Calculated properties

Task: estimate the DFT-PBEsol result for a free-standing 2D crystal of NbWTe4 (niobium tungsten telluride).
Answer: workfunction 5.01 eV

Q: What does PET-OMat-S (machine-learned potential) give for Ge2 N8 Si1 Zr3 (Pm, no. 6) (remark: without LO-TO splitting)?
A: The highest phonon wavenumber at q = 0 (without LO–TO splitting) is 905 cm⁻¹.

Task: estimate the BLYP result for Li3Ag (Fm-3m).
Answer: lowest zone-centre optic mode frequency (negative when imaginary) 156.7 cm⁻¹

Task: estimate the optB86b-vdW result for niobium indium carbide MAX phase (P63/mmc, no. 194) ((11-20) in-plane biaxial strain of -0.75%).
Answer: density of states N(E) averaged over approximately EF ± 0.2 eV 0.455 states/eV per atom

Q: What does DFT-PBE give for a free-standing 2D crystal of WMoO6 (tungsten molybdenum oxide) (biaxial in-plane strain ε = +1.5%) (remark: doubtful)?
A: The strain energy is 6.618 meV atom⁻¹.

Q: What does DFT-PBEsol give for GdPt5 intermetallic (P6/mmm, no. 191)?
A: The total magnetic moment per atom is 1.15 μB per atom.

Task: estimate the DFT-PBEsol result for RbW2O6 (Fm-3m).
Answer: density of states N(E) averaged over approximately EF ± 0.2 eV 0.145 states/eV per atom

Task: estimate the SevenNet-0 (machine-learned potential) result for BaCaZr2O6 (barium calcium zirconium oxide) (Fm-3m, no. 225) (remark: without LO-TO splitting).
Answer: highest phonon wavenumber at q = 0 (without LO–TO splitting) 817 cm⁻¹

Task: estimate the revPBE result for cupric oxide (P42/mmc, no. 131) ((001) plane strained biaxially by +1.5%, remaining dimensions unchanged).
Answer: density of states N(E) averaged over approximately EF ± 0.2 eV 0.570 states/eV per atom, average electron speed at the Fermi level 2.902 10⁵ m/s, strain energy 3.626 meV atom⁻¹ and mean in-plane stress σ∥ (positive = tensile) 3.572 GPa

Task: estimate the DFT-PBEsol result for B1 Cu2 Ga1 S4 (I-4, no. 82) (lattice fixed to that of Cu2GaBSe4).
Answer: average distance from each atom to its closest neighbor 2.171 Å and mean radius of the first coordination shell around the sulfur site 2.023 Å

Task: estimate the HSEsol result for BiSb3Se4Te2 (Pm) (+3% biaxial strain in the (001) plane, other dimensions held).
Answer: calculated minimum direct band gap 0.614 eV

Task: estimate the PW91 result for O6 Si2 Sn1 (C222, no. 21) (remark: doubtful).
Answer: hole effective mass (harmonic mean over directions) 1.721 mₑ

Q: What does DFT-PBEsol give for C3 N8 Si3 (Pm, no. 6)?
A: The ⟨d⟩ from the C site to its 4 NNs is 1.514 Å.

Q: What does DFT-PBE give for YGaAl2N4 (yttrium gallium aluminum nitride) (P3m1, no. 156) (lattice fixed to that of ScGaAl2N4)?
A: The average distance from each atom to its closest neighbor is 1.922 Å and the ⟨d⟩ from the Y site to its 4 NNs is 2.142 Å.

Q: What does MACE-MPA-0 (machine-learned potential) give for PbSi11 (lead silicide) (P3m1, no. 156) (lattice fixed to that of GeSi11)?
A: The polycrystalline shear modulus in the Voigt-Reuss-Hill approximation is 34.64 GPa, the VRH Young's modulus is 92.92 GPa, the elastic constant C11 is 152.8 GPa, the elastic constant C12 is 72.26 GPa, the elastic constant C13 is 65.48 GPa and the elastic constant C33 is 166.8 GPa.

Task: estimate the DFT-PBEsol result for a free-standing 2D crystal of WMoSe4 (tungsten molybdenum selenide).
Answer: electron affinity χ 5.03 eV

Q: What does DFT-PBE give for Fe1 S1 Se1 (Pmn21, no. 31) ((100) in-plane biaxial strain of +2.4%)?
A: The V/N is 15.8 Å³/atom.

Task: estimate the rigid-ion Morse (force field) result for Mg4Zn3O7 (magnesium zinc oxide) (Cm, no. 8) (-1.5% strain applied along the [001] axis).
Answer: V/N 9.3 Å³/atom

Q: What does PBE0@PBE give for MgZnTe2 (magnesium zinc telluride) (R3m, no. 160) (P = 0.5 GPa)?
A: The calculated minimum direct band gap is 2.948 eV.

Task: estimate the GFN1-xTB (tight binding) result for As1 Ga1 In2 P2 (P3m1, no. 156) ((10-10) in-plane biaxial strain of +1%).
Answer: V/N 25.3 Å³/atom

When CaMg2Bi2 (P-3m1) is measured, the volume is 29.57 Å³/atom (173 K, diffraction).
Q: What does PET-MAD-S 1.6 (machine-learned potential) give for CaMg2Bi2 (P-3m1)?
A: The V/N is 30.4 Å³/atom.

Q: What does DFT-PBEsol give for O9 Te2 V2 (Fdd2, no. 43) ((001) in-plane biaxial strain of +1.5%) (remark: doubtful)?
A: The hole effective mass (harmonic mean over directions) is 2.699 mₑ.

Q: What does DFT-PBEsol give for GaAl6As7 (gallium aluminum arsenide) (R3m, no. 160)?
A: The hole effective mass (harmonic mean over directions) is 0.199 mₑ.

Task: estimate the DFT (r2SCAN) result for a free-standing 2D crystal of Ge2 S5 Y2.
Answer: electron affinity χ 5.67 eV